First-principles data

## zinc tin sulfide (ZnSnS₂) (space group Pmm2, #25)
PW91 results
volume: 22.1 Å³ per atom

## GeSi3 (space group P3m1)
DFT-LDA results
remark: without LO-TO splitting
highest zone-center phonon frequency: 502 cm⁻¹
measured: Si0.75Ge0.25 (diamond-type random alloy, Fd-3m): highest zone-centre phonon 502 cm⁻¹ (film, 300 K, Raman scattering)